Formula, Space group, System, Functional, Remark, Result, measured
Ru2IrNiSi8, P2/m, -, PET-OMat-S (machine-learned potential), -, average volume per atom 14.9 Å³/atom, -
Na2CdSnO4, I-4m2, at 3 GPa, GGA-PBEsol, -, average volume per atom 12.0 Å³/atom, -
Y2ZnO4, R3m, under biaxial strain of -4.5% in the (11-20) plane, GGA-PBE, -, average volume per atom 14.2 Å³/atom, -
KBa4Sb3O, I4/mcm, -, GGA-PBE, -, average volume per atom 37.5 Å³/atom, -
CsRbSbTlCl6, F-43m, -, WC, -, calculated direct band gap 1.157 eV, -
Li2AgH3, C2/m, -, HSE06@PBE, -, calculated direct band gap 1.844 eV, -
α-CsPbI3, -, -, GW (G0W0 from PBE), -, calculated direct band gap 2.073 eV, -
BaAlSiH, P3m1, under biaxial strain of -2.4% in the (0001) plane, SCAN, -, calculated band-gap energy 0.95 eV, -
ordered PtGe0.5Si0.5, Pmc21, -, GGA-PBE, -, formation enthalpy -0.55 eV atom⁻¹, -
SnBi, Fm-3m, -, optB86b-vdW, -, average volume per atom 31.5 Å³/atom, -
ScGe2SbTe5, P3m1, -, LDA, -, average volume per atom 27.8 Å³/atom, -
YLuF6, P2/m, -, GGA-PBEsol, -, bulk modulus B 89 GPa, -
AuAg2CuIn, R3m, -, GGA-PBEsol, -, electronic density of states near the Fermi level (within about 0.2 eV) 0.291 states/eV per atom, -
PbGeTi2O6, I4mm, -, PBE+U, -, calculated direct band gap 2.840 eV, -
LaNi2GaSi, I4mm, -, RPBE, doubtful: it includes the strain energy of another functional's geometry, formation enthalpy -0.60 eV atom⁻¹, -
Mo3Co, Pm-3n, -, PET-OMat-S (machine-learned potential), -, wavenumber of the lowest-lying optical phonon at the Brillouin zone centre (negative if imaginary) 125.1 cm^-1, -
Ba3BPO3, P63/mmc, -, optB86b-vdW, -, calculated direct band gap 1.683 eV, -
Zr4Al3, P6/mmm, under biaxial strain of -2.4% in the (0001) plane, GGA-PBE, -, average volume per atom 19.1 Å³/atom, -
Mo6PtAl, Pm-3, +3% uniaxial strain parallel to [110], GGA-PBEsol, -, average volume per atom 15.3 Å³/atom, -
Hf3VO8, Cmmm, -, PET-OMat-S (machine-learned potential), -, wavenumber of the lowest-lying optical phonon at the Brillouin zone centre (negative if imaginary) -213.2 cm^-1, -
Si4GeSn3, Cm, -, GGA-PBEsol, -, electronic density of states near the Fermi level (within about 0.2 eV) 0.159 states/eV per atom, -
InAlN2, P3m1, on the lattice of GaAlN2, GGA-PBE, -, directionally averaged hole effective mass (harmonic mean) 0.648 m₀, -
Hf3Sn3N8, R-3m, under biaxial strain of +2% in the (11-20) plane, GGA-PBEsol, -, strain perpendicular to the (11-20) plane -1.242 %, -
ordered W0.25Mo0.75S2, -, "2D sheet, +1.5% uniaxial strain along the shortest lattice vector", GFN1-xTB (tight binding), -, "directionally averaged hole effective mass (harmonic mean) 1.115 m₀; E_strain 1.810 meV per atom; in-plane uniaxial stress (+ tensile, − compressive) 1.232 N/m", -
TiSeTe, -, "2D sheet, keeping the HfSeTe lattice", LDA, doubtful, electronic density of states near the Fermi level (within about 0.2 eV) 0.309 states/eV per atom, -
ZrMoN2, P4/mmm, -, PET-OMAD-S (machine-learned potential), -, average volume per atom 10.7 Å³/atom, -
NbMoN2, Pmm2, under biaxial strain of -3.6% in the (001) plane, GGA-PBEsol, -, electronic density of states near the Fermi level (within about 0.2 eV) 0.359 states/eV per atom; E_strain 72.17 meV per atom; mean biaxial stress (tension positive) -32.51 GPa, -
LaZnPO, P4/nmm, under biaxial strain of +1% in the (100) plane, HSE06@PBE, -, calculated band-gap energy 1.45 eV, unstrained LaZnPO (P4/nmm): band gap 1.5 eV (approximate)
LaInO3, R-3c, -, GGA-PBEsol, -, average volume per atom 13.9 Å³/atom, "LaInO3 (Pnma): volume 13.97 Å³/atom (295 K, diffraction)"
MnCoB8, P2/m, -, SevenNet-l3i5 (machine-learned potential), -, formation enthalpy -0.26 eV atom⁻¹, -
Hg5S3Te2, I-4m2, -, Stillinger-Weber (force field), -, bulk modulus B 54 GPa, -
Bi2RuVO6, P4/mmm, at 12 GPa, r²SCAN, doubtful, electronic density of states near the Fermi level (within about 0.2 eV) 0.484 states/eV per atom; electron spin polarization in an energy window around EF 82.52 %; maximum local spin moment 1.091 μB, -